Computed values

At the LAK level, tetragonal PtVSr2O6 [P4/mmm, #123] (remark: doubtful: it includes the strain energy of another functional's geometry) shows an E_f of -2.38 eV atom⁻¹.
According to DFT (PBEsol), trigonal PbSi5C6 [P31m, #157] has a compression modulus of 198 GPa.
According to DFT (PBE), FePtNi2 [R-3m] has a magnetization M of 1.05 μB per atom.
According to DFT-LDA, trigonal Al2Ga3In3P8 [P3m1, #156] has a calculated band-gap energy of 0.69 eV.
According to optB86b-vdW, hexagonal ZrN [P6_3/mmc, #194] (relaxed from P63/mmc) has a mean atomic volume of 12.0 Å³ per atom. In the lab, ZrN (Fm-3m) shows a volume of 11.99 Å³/atom (diffraction).
According to HSE06@PBE, rhombohedral Al2YLuO6 [R32, #155] has a calculated band-gap energy of 7.18 eV.
According to LAK, orthorhombic VTi2TaSi4 [Pmm2, #25] (P = 8 GPa) has a density of states within about 0.2 eV of the Fermi energy of 0.469 states/eV per atom.
According to r2SCAN meta-GGA, monoclinic AlGaIn2S5O [Cm, #8] (ε_[010] = -3.6%, uniaxial) has a unit cell dimension a of 15.70 Å, a lattice parameter b of 3.455 Å, a unit cell dimension c of 7.187 Å, a ρ of 4.415 g/cc, an average distance from each atom to its closest neighbor of 2.259 Å and a shortest S–X distance (X in the first shell) of 2.236 Å.
At the DFT-LDA level, Mo2S2SeTe [P3m1] (+1% biaxial strain in the (0001) plane) (remark: without LO-TO splitting) shows a top zone-centre optical mode of 432 cm^-1.
At the rev-vdW-DF2 level, Sn8C7Ge [P3m1] (+1.6% biaxial strain in the (0001) plane) shows a unit cell dimension a of 3.692 Å, a unit cell dimension c of 24.35 Å, a ρ of 6.394 g/cc, an average distance from each atom to its closest neighbor of 2.229 Å, a shortest C–X distance (X in the first shell) of 2.197 Å and a distance from C to its farthest first-shell neighbor of 2.244 Å.
According to r²SCAN+D3(BJ), rhombohedral CdGeP2 [R3m, #160] has a density of states within about 0.2 eV of the Fermi energy of 0.214 states/eV per atom.
At the EAM (force field) level, AuAgCu2 [P4/mmm] (remark: without LO-TO splitting) shows a top zone-centre optical mode of 209 cm^-1.
According to DFT-LDA, cubic TiSrO3 [Pm-3m, #221] (remark: doubtful: differences from other cells or methods may come from unequal k-meshes, smearings or other settings) has an E − E(Amm2) of 0.12 meV atom⁻¹.
At the DFT (PBE) level, BaPbRu2O6 [P4/mmm] (remark: doubtful) shows a magnetization M of 0.37 μB per atom.
At the DFT (PBEsol) level, trigonal Zn2MgSe3 [P3m1, #156] (in the MgZn2S3 lattice) shows a hole effective mass mh* harmonically averaged over directions of 0.370 m_e.
At the DFT (PBEsol) level, Mg2Zn3O5 [R3m] shows an electron band mass of 0.21 m_e.